Benchmark for K4EuP2S8 (Ibam)

Volume. Calculations give 25.31 Å³/atom with r2SCAN+rVV10. In the lab it is 26.17 Å³/atom (168 K, diffraction).